| formula | symmetry | system | functional | remark | result | experiment |
|---|---|---|---|---|---|---|
| tristrontium diphosphide | P-3m1, #164 | - | PET-OMAD-S (machine-learned potential) | - | formation energy from the elements -1.06 eV per atom | Sr3P2 (phase not stated): formation enthalpy -152 kcal/mol, or -1.32 eV/atom (298 K) |
| Mn2CoAl | F-43m | -1.5% biaxial strain in the (110) plane | GGA-PBEsol | doubtful | cell volume per atom 11.0 A^3/atom | - |
| ScB2C2 | I4/mcm | - | LAK | - | cell volume per atom 9.3 A^3/atom | - |
| CuPt-ordered GaSb0.5As0.5 | R3m, #160 | 1:1 superlattice | rSCAN | - | cell volume per atom 25.9 A^3/atom | - |
| Mg3Sc4Ti | P4/mmm, #123 | - | MS-B86bl | - | DOS near EF (about ±0.2 eV) 0.980 states/eV per atom | - |
| Cu7Ga | Fm-3m | - | GGA-PBEsol | doubtful: the k-mesh, or the interpolation on it, may be too coarse | DOS near EF (about ±0.2 eV) 0.255 states/eV per atom | - |
| Bi2SeO6 | Ccce | - | HSE06 | - | calculated energy gap 3.53 eV | - |
| ScAgZnSn | Pmmm, #47 | - | GGA-PBEsol | - | DOS near EF (about ±0.2 eV) 0.500 states/eV per atom; Fermi-surface average of vF 6.090 10⁵ m/s; shear modulus (VRH average) 42.56 GPa; polycrystalline Young's modulus (Hill) 109.9 GPa; orientationally averaged unscreened plasma frequency 5.651 eV; ρ0λ averaged over transport directions 10.92 10⁻¹⁶ Ω m² | - |
| YInGaAlSb4 | Pm, #6 | - | PET-OMAD-S (machine-learned potential) | - | cell volume per atom 33.0 A^3/atom | - |
| La4SnSe3 | I4/mmm, #139 | uniaxial strain ε = +1.6% along [100] | GGA-PBEsol | - | lowest q = 0 optical phonon frequency ν_opt (minus sign if imaginary) 63.95 cm^-1 | - |
| 4H-carborundum | P6_3mc, #186 | uniaxial strain ε = +0.8% along [11-20] | r²SCAN | - | mean strain normal to the load axis -0.107 % | - |
| ordered Mg0.5Hg0.5Te0.25Se0.75 | Cm, #8 | - | GGA-PBEsol | - | formation energy from the elements -0.63 eV per atom | - |
| K2SnCd2Te4 | C2/m, #12 | - | LDA | - | formation energy from the elements -0.59 eV per atom | - |
| FeCo2Pb | Fm-3m, #225 | - | HSE06 | - | bulk modulus K 92 GPa | - |
| burnt lime | P6_3/mmc, #194 | - | r²SCAN | - | bulk modulus K 94 GPa | CaO (rock salt, Fm-3m): bulk modulus 117 GPa (298 K, adiabatic, pulse ultrasonics) |
| SrNiZnGa | R3m | on the lattice of SrAgZnGa | GGA-PBEsol | - | lowest q = 0 optical phonon frequency ν_opt (minus sign if imaginary) 56.28 cm^-1 | - |
| stannite-type copper cadmium tin selenide | - | (100) in-plane biaxial strain of -3.6% | r²SCAN | - | strain energy Es 12.72 meV/atom; average in-plane stress (σxx + σyy)/2 (tensile > 0) -2.363 GPa | - |
| BiTeF | P3m1 | - | SevenNet-l3i5+D3(BJ) (machine-learned potential) | - | lowest q = 0 optical phonon frequency ν_opt (minus sign if imaginary) 101.4 cm^-1 | - |
| MgZn2O3 | P3m1, #156 | (0001) in-plane biaxial strain of +1.5% | CAM-B3LYP | - | calculated smallest direct gap 6.070 eV | MgZn2O3 (alloy, P63mc): band gap 3.99 eV (film, optical transmission) |
| PdAu2Zn2 | R-3m | -1% biaxial strain in the (0001) plane | HSE06 | - | cell volume per atom 15.5 A^3/atom | - |
| TiNi4Au | F-43m, #216 | - | RPA@r²SCAN | - | formation energy from the elements -0.28 eV per atom | - |
| rock-salt ZrC | Fm-3m | -1.5% biaxial strain in the (110) plane | r²SCAN | - | cell volume per atom 12.8 A^3/atom | unstrained ZrC (Fm-3m): volume 12.98 Å³/atom (298 K, diffraction) |
| ScInSe2 | Cm, #8 | - | GGA-PBEsol | - | DOS near EF (about ±0.4 eV) 0.151 states/eV per atom | - |
| ordered Zr0.25Hf0.75C | Pmmm, #47 | - | HSEsol | - | DOS near EF (about ±0.2 eV) 0.086 states/eV per atom | - |